Calculated properties

Q: What does PBE give for AgRh3 in Pm-3m, #221?
A: The polycrystalline shear wave velocity is 2.656 km s⁻¹ and the ΘD (elastic) is 359.1 K.

Task: estimate the PET-OMAD-S (machine-learned potential) result for Ca4TeSe3 in Pm-3m.
Answer: polycrystalline shear wave velocity 2.714 km s⁻¹ and ΘD (elastic) 299.1 K

Task: estimate the PBEsol result for SiC (silicon carbide) in P3m1, #156 (under biaxial strain of +0.75% in the (0001) plane).
Answer: polycrystalline shear wave velocity 7.344 km s⁻¹ and ΘD (elastic) 1086 K
Measurements on unstrained SiC (3C, F-43m) find a Debye temperature of 1200 K. Measurements on unstrained SiC (phase not stated) find a transverse speed of sound of 7485 m/s (ceramic).

Q: What does LDA give for Li5Mg3 in Cmmm, #65?
A: The polycrystalline shear wave velocity is 3.200 km s⁻¹ and the ΘD (elastic) is 398.5 K.

Task: estimate the PET-OMAD-S (machine-learned potential) result for zincblende germanium carbide in F-43m, #216.
Answer: polycrystalline shear wave velocity 4.893 km s⁻¹ and ΘD (elastic) 703.6 K

Task: estimate the PET-OMAD-S (machine-learned potential) result for NiRuAl2 in Fm-3m, #225.
Answer: polycrystalline shear wave velocity 3.551 km s⁻¹ and ΘD (elastic) 509.4 K

Task: estimate the PET-OMAD-S (machine-learned potential) result for MgCdTe2 in P-4m2, #115.
Answer: polycrystalline shear wave velocity 1.519 km s⁻¹ and ΘD (elastic) 157.6 K

Task: estimate the PBEsol result for GaAlP2 in P3m1 (-1% uniaxial strain along [0001]).
Answer: polycrystalline shear wave velocity 3.818 km s⁻¹ and ΘD (elastic) 464.7 K

Q: What does EAM (force field) give for Fe3Ag in Pm-3m, #221?
A: The polycrystalline shear wave velocity is 2.256 km s⁻¹ and the ΘD (elastic) is 314.5 K.

Q: What does PBEsol give for InGaN2 in P3m1, #156 (under biaxial strain of -3% in the (0001) plane)?
A: The polycrystalline shear wave velocity is 3.228 km s⁻¹ and the ΘD (elastic) is 460.6 K.

Task: estimate the PBEsol result for GaBNP in P3m1, #156 (under biaxial strain of +3.6% in the (0001) plane).
Answer: polycrystalline shear wave velocity 5.080 km s⁻¹ and ΘD (elastic) 717.6 K

Task: estimate the PET-OMAD-S (machine-learned potential) result for Sr2TeSe in P4/mmm, #123.
Answer: polycrystalline shear wave velocity 2.187 km s⁻¹ and ΘD (elastic) 224.8 K

Q: What does PET-OMAD-S (machine-learned potential) give for Sr4H4BrCl3 in I4mm?
A: The polycrystalline shear wave velocity is 2.502 km s⁻¹ and the ΘD (elastic) is 308.3 K.

Q: What does PBEsol give for rocksalt cesium chloride?
A: The polycrystalline shear wave velocity is 1.404 km s⁻¹ and the ΘD (elastic) is 135.4 K.
In experiments on CsCl (CsCl type, Pm-3m), the transverse speed of sound is 1.586 km/s (298 K, Hill average from single-crystal constants, ultrasonic pulse). In experiments on CsCl (Pm-3m), the Debye temperature is 175 K.

Q: What does PBEsol give for ZnHgS2 in P-4m2, #115?
A: The polycrystalline shear wave velocity is 1.942 km s⁻¹ and the ΘD (elastic) is 231.4 K.

Task: estimate the PBEsol result for GaAlSb2 in P-4m2, #115.
Answer: polycrystalline shear wave velocity 2.485 km s⁻¹ and ΘD (elastic) 267.8 K

Q: What does PBEsol give for Na2MgZnAs2 in P-4m2?
A: The polycrystalline shear wave velocity is 2.500 km s⁻¹ and the ΘD (elastic) is 298.9 K.

Task: estimate the PBEsol result for rhombohedral aluminum carbide in R-3m, #166 (uniaxial strain ε = +2.4% along [0001]).
Answer: polycrystalline shear wave velocity 6.143 km s⁻¹ and ΘD (elastic) 890.8 K

Q: What does PBEsol give for wurtzite zinc oxide in P6_3mc, #186 (under biaxial strain of -0.5% in the (0001) plane)?
A: The polycrystalline shear wave velocity is 2.604 km s⁻¹ and the ΘD (elastic) is 385.2 K.
Measurements on unstrained ZnO (P63mc) find a transverse speed of sound of 2.84 km/s (Voigt-Reuss-Hill average of measured elastic constants). Measurements on unstrained ZnO (wurtzite, P63mc) find a Debye temperature of 416 K (extrapolated to 0 K).

Task: estimate the PBEsol result for CuAu-ordered InGaP2.
Answer: polycrystalline shear wave velocity 2.986 km s⁻¹ and ΘD (elastic) 350.1 K

Task: estimate the PET-OMAD-S (machine-learned potential) result for NiRu2Ga3 in P-3m1, #164.
Answer: polycrystalline shear wave velocity 2.866 km s⁻¹ and ΘD (elastic) 407.7 K

Q: What does PET-OMAD-S (machine-learned potential) give for K4Li4Te3S in I4mm?
A: The polycrystalline shear wave velocity is 2.079 km s⁻¹ and the ΘD (elastic) is 227.7 K.

Task: estimate the PBEsol result for CdAlGaS4 in I-4, #82.
Answer: polycrystalline shear wave velocity 2.507 km s⁻¹ and ΘD (elastic) 296.0 K

Task: estimate the PBEsol result for K4Mg4Sb3P in I4mm.
Answer: polycrystalline shear wave velocity 2.288 km s⁻¹ and ΘD (elastic) 243.6 K

Q: What does PET-OMAD-S (machine-learned potential) give for NiRu2Al3 in P-3m1, #164?
A: The polycrystalline shear wave velocity is 3.839 km s⁻¹ and the ΘD (elastic) is 545.5 K.

Task: estimate the PET-OMAD-S (machine-learned potential) result for Zn3HgTe4 in P-43m, #215.
Answer: polycrystalline shear wave velocity 1.762 km s⁻¹ and ΘD (elastic) 189.9 K

Q: What does PBEsol give for GaAl2PAs2 in I-4m2, #119?
A: The polycrystalline shear wave velocity is 3.340 km s⁻¹ and the ΘD (elastic) is 394.6 K.

Task: estimate the PBEsol result for AlB2N3 in I-4m2, #119 (under biaxial strain of +0.8% in the (001) plane).
Answer: polycrystalline shear wave velocity 8.031 km s⁻¹ and ΘD (elastic) 1357 K

Q: What does PBEsol give for AuCuAl2 in P2/m, #10?
A: The polycrystalline shear wave velocity is 1.967 km s⁻¹ and the ΘD (elastic) is 268.3 K.

Q: What does PBEsol give for Cd2TeSe in Cm, #8?
A: The polycrystalline shear wave velocity is 1.557 km s⁻¹ and the ΘD (elastic) is 165.9 K.